Computed values

Compound  Space group  Theory  Cell length a [Å]  c lattice constant [Å]  lab value
ErSi2  P6/mmm, No. 191  HSEsol  4.023  3.852  a = 3.799, c = 4.09 Å (hexagonal, AlB2 type, Si-deficient, also given as ErSi1.7)
3R-CuAlO2  -  r²SCAN  2.845  16.943  a = 2.858, c = 16.929 Å (powder X-ray diffraction)